{"compound": "LiAlSe2", "space_group": "I-42d", "experiment": "LiAlSe2 (Pna21): band gap = 3.6 eV (powder, optical band gap)", "method": "r2SCAN0", "calculated Eg [eV]": 4.89}
{"compound": "tetragonal TiPdNiAu", "space_group": "I-4m2, no. 119", "method": "optPBE-vdW", "electronic density of states near the Fermi level (within about 0.2 eV) [states/eV per atom]": 0.424, "average Fermi velocity [10⁵ m/s]": 4.214, "ħω_p (directional average) [eV]": 4.008, "in-plane Drude plasma frequency [eV]": 3.909, "c-axis Drude plasma frequency [eV]": 4.199, "product of resistivity and electron mean free path, averaged over directions [10⁻¹⁶ Ω m²]": 14.81}
{"compound": "rhombohedral CaGeF6", "space_group": "R-3, no. 148", "method": "GGA-PBEsol", "volume [Å^3/atom]": 15.2}
{"compound": "CuBS2", "space_group": "I-42d", "system": "+1% uniaxial strain along [110]", "experiment": "unstrained CuBS2 (I-42d): band gap = 3.61 eV (powder, UV-Vis diffuse reflectance)", "method": "SCAN", "calculated Eg [eV]": 1.93}
{"compound": "monoclinic CoV2O6", "space_group": "C2/m, no. 12", "method": "r²SCAN", "ΔEf [eV atom⁻¹]": -2.23}
{"compound": "orthorhombic MnCo", "space_group": "Pmma, no. 51", "method": "GGA-PBEsol", "electronic density of states near the Fermi level (within about 0.2 eV) [states/eV per atom]": 0.971, "average Fermi velocity [10⁵ m/s]": 2.808}
{"compound": "tetragonal Cu2AuBiSe4", "space_group": "I-42m, no. 121", "method": "r²SCAN", "volume [Å^3/atom]": 24.8}
{"compound": "tetragonal Nb2VRh", "space_group": "P4/mmm, no. 123", "method": "r²SCAN", "frequency of the lowest Γ-point optical mode (negative values denote imaginary frequencies) [1/cm]": 119.0}
{"compound": "Ba2TiOS3", "space_group": "Immm", "method": "r2SCAN+D3(BJ)", "remark": "without LO-TO splitting", "highest-frequency Γ mode without LO–TO splitting [1/cm]": 352}
{"compound": "orthorhombic Zr2P2TeSe", "space_group": "Imm2, no. 44", "method": "GGA-PBEsol", "modulus of rigidity (Hill average) [GPa]": 75.22, "aggregate Young's modulus Y (VRH) [GPa]": 183.8, "Hill-averaged Poisson ratio": 0.222, "polycrystalline P-wave velocity [km s⁻¹]": 5.778, "shear sound speed (polycrystalline) [km s⁻¹]": 3.453, "ΘD (elastic) [K]": 420.6}
{"compound": "tetragonal ScHfPtZn", "space_group": "P4mm, no. 99", "method": "PET-OMAD-S (machine-learned potential)", "bulk modulus B0 [GPa]": 111}
{"compound": "monoclinic AlGa2P2Sb", "space_group": "Cm, no. 8", "system": "-2% biaxial strain in the (100) plane", "method": "GGA-PBEsol", "calculated smallest direct gap [eV]": 0.483}
{"compound": "GeSi7", "space_group": "Cm", "system": "-0.8% biaxial strain in the (001) plane", "method": "HSE", "calculated smallest direct gap [eV]": 1.479, "strain energy per atom [meV/atom]": 1.650, "mean in-plane normal stress in the tension-positive convention [GPa]": -1.633}
{"compound": "cubic Co4Ti3Fe", "space_group": "Im-3m, no. 229", "method": "SevenNet-l3i5 (machine-learned potential)", "modulus of rigidity (Hill average) [GPa]": 32.70, "aggregate Young's modulus Y (VRH) [GPa]": 92.17, "elastic stiffness c11 [GPa]": 192.4, "elastic stiffness c12 [GPa]": 157.6, "elastic stiffness c44 [GPa]": 49.83, "Hill-averaged Poisson ratio": 0.409}
{"compound": "orthorhombic CsH2I", "space_group": "Pmmn, no. 59", "system": "+2.4% biaxial strain in the (001) plane, other dimensions held", "method": "MS2", "strain energy per atom [meV/atom]": 1.992, "mean in-plane normal stress in the tension-positive convention [GPa]": 0.415}
{"compound": "tetragonal Pt2Pd3", "space_group": "I4/mmm, no. 139", "system": "+1% biaxial strain in the (110) plane", "method": "EAM (force field)", "remark": "without LO-TO splitting", "highest-frequency Γ mode without LO–TO splitting [1/cm]": 192}
{"compound": "ScCd3AlO6", "space_group": "R3m", "method": "GGA-PBEsol", "ΔEf [eV atom⁻¹]": -2.00}
{"compound": "rhombohedral Pb4Hg3S6Se", "space_group": "R3m, no. 160", "system": "at 1 GPa", "method": "B3PW91", "calculated Eg [eV]": 1.47}
{"compound": "tetragonal HgCu4", "space_group": "I4/m, no. 87", "method": "r²SCAN", "volume [Å^3/atom]": 13.3}
{"compound": "cubic Au3N", "space_group": "Pm-3m, no. 221", "method": "GGA-PBEsol", "modulus of rigidity (Hill average) [GPa]": 23.56, "aggregate Young's modulus Y (VRH) [GPa]": 66.36, "elastic stiffness c11 [GPa]": 209.0, "elastic stiffness c12 [GPa]": 76.00, "elastic stiffness c44 [GPa]": 9.68}
{"compound": "orthorhombic WV2Ru5", "space_group": "Fmm2, no. 42", "method": "GGA-PBEsol", "electronic density of states near the Fermi level (within about 0.2 eV) [states/eV per atom]": 0.996, "modulus of rigidity (Hill average) [GPa]": 104.6, "aggregate Young's modulus Y (VRH) [GPa]": 280.4, "Hill-averaged Poisson ratio": 0.340, "polycrystalline P-wave velocity [km s⁻¹]": 5.987, "shear sound speed (polycrystalline) [km s⁻¹]": 2.947}
{"compound": "Ta2WTiC4", "space_group": "Cmmm", "method": "optB88-vdW", "volume [Å^3/atom]": 10.8}
{"compound": "Mg2AsP7", "space_group": "P1", "system": "-1% biaxial strain in the (001) plane", "method": "HSE", "remark": "without LO-TO splitting", "highest-frequency Γ mode without LO–TO splitting [1/cm]": 499}
{"compound": "cubic HfRuCoGa", "space_group": "F-43m, no. 216", "method": "mBEEF", "calculated Eg [eV]": 0.00}
{"compound": "BaAu2SiTe4", "space_group": "I222", "method": "MACE-MPA-0 (machine-learned potential)", "bulk modulus B0 [GPa]": 23}
{"compound": "tetragonal MgHg2ZnS4", "space_group": "I-42m, no. 121", "method": "GGA-PBEsol", "effective mass of electrons [mₑ]": 0.11}
{"compound": "cubic TiPdPtGa", "space_group": "F-43m, no. 216", "system": "on the lattice of TiPdNiGa", "method": "r²SCAN", "frequency of the lowest Γ-point optical mode (negative values denote imaginary frequencies) [1/cm]": 89.68}
{"compound": "CsAlC2S2O4", "space_group": "P-1", "method": "GGA-PBEsol", "remark": "doubtful", "effective mass of electrons [mₑ]": 2.06}
{"compound": "trigonal SrZn2F6", "space_group": "P-31m, no. 162", "system": "+2% uniaxial strain along [1-100]", "method": "GGA-PBEsol", "strain energy per atom [meV/atom]": 1.011, "σ_uniaxial (tensile > 0) [GPa]": 1.156}
{"compound": "tetragonal AgCuIn2Se4", "space_group": "I-4, no. 82", "experiment": "AgCuIn2Se4 (alloy, I-42d): band gap = 1.14 eV (film, optical absorption)", "method": "r2SCAN+rVV10+SOC", "remark": "doubtful: the gap is so narrow that the bands may be crossed or inverted", "calculated Eg [eV]": 0.08}
{"compound": "BeCdGeS3O", "space_group": "P1", "system": "+1% biaxial strain in the (010) plane", "method": "GGA-PBEsol", "static dielectric constant ε0": 10.0}
{"compound": "rhombohedral Os4Si3Ge", "space_group": "R3, no. 146", "method": "PET-OMAD-S (machine-learned potential)", "modulus of rigidity (Hill average) [GPa]": 59.80, "aggregate Young's modulus Y (VRH) [GPa]": 162.4, "elastic stiffness c11 [GPa]": 333.2, "elastic stiffness c12 [GPa]": 143.1, "elastic stiffness c13 [GPa]": 105.1, "elastic stiffness c33 [GPa]": 343.1}